compound, symmetry, system, functional, volume [Å³/atom], measured
beta-TeO₃, -, P = 2 GPa, GGA-PBEsol, 11.4, TeO3 (R-3c) at ambient pressure: volume = 11.35 Å³/atom (diffraction)
orthorhombic K₂Na₂MgZn₃P₄, Fmm2, -, GGA-PBEsol, 21.1, -
orthorhombic Hf₂ZrTiO₈, Cmmm, -, HSE, 11.9, -
rhombohedral BaSrTe₂, R3m, -, SCAN, 40.8, -